DFT results

* CuMnSb (I-4m2), -1.5% uniaxial strain along [100]: revTPSS theoretical Eg 0.00 eV; vs expt.: unstrained CuMnSb (F-43m): band gap 0 eV (a metal, no gap)
* FeB2 (Pnma), -1% biaxial strain in the (010) plane: HSE06 hybrid DFT theoretical Eg 1.19 eV